Computed values

[r²SCAN+D3(BJ)+SOC] In2Al2SbAs3 (Cm, No. 8): hole effective mass m_h* harmonically averaged over directions = 0.149 m_0
[HSE06+D3(BJ)] Sn2S3Te (P-3m1, No. 164), (0001) biaxial strain, ε = +1%: computed band-gap energy = 1.11 eV
[r²SCAN+D3(BJ)] Mg2VI6 (P-31m, No. 162) (remark: doubtful): conduction-band effective mass = 1.63 m_0
[PBEsol+DMFT] MnFeAl4 (P4/mmm): largest long-lived d-shell local moment in the paramagnetic state = 1.063 μB, largest instantaneous d-electron local moment = 2.092 μB, quasiparticle mass enhancement = 2.233
[HISS] LiZnH3 (R-3c, No. 167): computed band-gap energy = 3.86 eV
[GGA-PBEsol] ZrNb2W3 (P4/mmm, No. 123) (remark: without LO-TO splitting): maximum zone-center phonon frequency (no LO-TO splitting) = 242 cm⁻¹
[GGA-PBEsol] Pd4Cu2InSn (Cmmm): ΔE_f = -0.43 eV atom⁻¹
[PET-MAD-S 1.6 (machine-learned potential)] ScLiSSe (R3m, No. 160): mean atomic volume = 21.3 Å³ per atom
[GGA-PBEsol] Sr2CdPAs (P21/m, No. 11): ΔE_f = -0.88 eV atom⁻¹
[MACE-MPA-0 (machine-learned potential)] La2MnCoSi6 (Amm2), -2.25% biaxial strain in the (001) plane: mean atomic volume = 16.8 Å³ per atom
[r²SCAN] delafossite CuAlO2 (R-3m, No. 166), +3% (10-10) biaxial strain, out-of-plane dimension fixed: minimum optical phonon frequency ω_min at the Γ point (imaginary modes negative) = 159.5 cm⁻¹, average ε_∞ = 5.201, long-wavelength index of refraction (isotropic average) = 2.281 [observed: unstrained CuAlO2 (R-3m): electronic permittivity 3.6 (single crystal, along c, refractive index from interference fringes)]
[r²SCAN0] InGaAlAs3 (P3m1, No. 156): computed lowest direct bandgap = 1.924 eV